Computed values

According to G0W0 from PBE, PbFCl-type BiOBr (on the r2SCAN+rVV10 structure) has a calculated band gap of 3.35 eV. In the lab, it shows a band gap of 2.92 eV (experimental value quoted from Springer Materials).

According to PBE0, claudetite (As$_2$O$_3$) (on the r2SCAN+rVV10 structure) has a calculated band gap of 5.75 eV. As measured, it has a band gap of 4.0 eV (monoclinic).

According to r²SCAN0, greenockite (CdS) has a calculated band gap of 3.14 eV. As measured, it has a band gap of 2.45 eV (wurtzite).

At the G0W0 from r²SCAN level, Tl2Hg3Te4 in C2/c (on the r2SCAN+rVV10 structure) shows a calculated band gap of 1.42 eV. In experiments on Tl2Hg3Te4 (C2/c), the optical gap is 0.9 eV (at an unstated temperature).